First-principles data

GaB5N3As3 [Cm] by r2SCAN → density of states within about 0.4 eV of the Fermi level 0.098 states/eV per atom
cubic perovskite strontium metasilicate by HSE06 → formation energy -2.86 eV per atom [observed: SrSiO3 (C2/c): formation enthalpy = -1633 kJ/mol (298 K, Kubaschewski's thermochemical tables)]